Simulation summary

CsCl-type CuZr, +1% uniaxial strain along [110]
functional: SevenNet-0 (machine-learned potential)
average volume per atom: 17.6 A^3/atom

Na5InGe2 (sodium indium germanide) [No. 11]
functional: DFT-PBEsol
average volume per atom: 27.6 A^3/atom

ScV3As5 (scandium vanadium arsenide) [No. 189], at 4 GPa
functional: MACE-MPA-0 (machine-learned potential)
remark: doubtful: it relaxed to a cell whose proportions differ from the given one's by over 8%
average volume per atom: 23.2 A^3/atom

In2GaAs3 [I-4m2]
functional: PBE+D3
average volume per atom: 27.4 A^3/atom

Mg2Sb2O5 [No. 164]
functional: rev-vdW-DF2
average volume per atom: 13.1 A^3/atom

HfTiIr2Si4 (hafnium titanium iridium silicide) [No. 6]
functional: rVV10
average volume per atom: 15.2 A^3/atom

Mg2SnS4 (magnesium tin sulfide) [No. 62]
functional: DFT-PBE
average volume per atom: 22.3 A^3/atom

InVO4 (indium vanadium oxide) [No. 141]
functional: DFT-PBEsol
average volume per atom: 12.2 A^3/atom
lab value: InVO4 (Cmcm): volume 13.53 Å³/atom (diffraction)